Simulation summary

- ZnCr2O4 (Fd-3m): PET-OMat, harmonic, on a structure that the potential relaxed and DFT didn't (remark: without LO-TO splitting) highest zone-center phonon 647 cm-1 [observed: highest zone-centre phonon 692 cm⁻¹ (cubic spinel, single crystal, Raman scattering)]
- orthorhombic silver chromate: DFT (PBEsol) lattice constant a 9.912 Å, lattice constant b 6.874 Å, lattice constant c 5.489 Å [observed: a = 10.063, b = 7.029, c = 5.54 Å (on the paper's own axes)]
- tetragonal Ba3InS4Cl (I4/mcm), on the r2SCAN+rVV10 structure: an optimally tuned hybrid with spin-orbit coupling computed least direct gap 4.71 eV
- paramelaconite (Cu4O3): HSE06+D3 (remark: in its own antiferromagnetic order) magnetic moment 0.00 μB/atom
- tetragonal sodium thiophosphate: r2SCAN0 computed least direct gap 4.41 eV [observed: band gap 4.05 eV (powder, UV-vis diffuse reflectance)]
- cubic ScRh3 (Pm-3m): HSE06 hybrid DFT volume 14.7 Å³/atom [observed: volume 14.81 Å³/atom (diffraction)]
- spinel ZnGa2O4 (Fd-3m): r2SCAN0 computed least direct gap 5.94 eV
- rhombohedral Bi (R-3m): OFR2 lattice constant a 4.520 Å, lattice constant c 11.746 Å [observed: a = 4.546, c = 11.862 Å (rhombohedral, 298 K)]
- full-Heusler Ni2HfSn: r2SCAN0 formation energy -0.49 eV/atom
- 3R-cuprous chromite: optB86b-vdW volume 10.8 Å³/atom [observed: volume 10.91 Å³/atom (diffraction)]
- EuMg2Sb2 (P-3m1): r2SCAN meta-GGA formation energy -0.92 eV/atom
- orthorhombic Pb4V2O4(Se2O5)(SeO3)4 (Fdd2): BEEF-vdW lattice constant a 12.513 Å, lattice constant b 26.099 Å, lattice constant c 13.573 Å [observed: a = 12.215, b = 25.029, c = 13.015 Å (296 K, diffraction, on the paper's own axes)]
- orthorhombic PbCuAsS3 (Pmn21): optB88-vdW lattice constant a 7.706 Å, lattice constant b 8.147 Å, lattice constant c 8.844 Å [observed: a = 7.636, b = 8.081, c = 8.747 Å (diffraction, on the paper's own axes)]
- CuCd(SeO3)2 (P21/c): optB88-vdW (remark: in its own antiferromagnetic order) magnetic moment 0.00 μB/atom
- rock-salt potassium hydride: HSEsol lattice constant a 5.604 Å [observed: a = 5.7 Å (B1)]
- B2 cesium iodide: r2SCAN+rVV10 lattice constant a 4.537 Å [observed: a = 4.57 Å (CsCl type, 298 K)]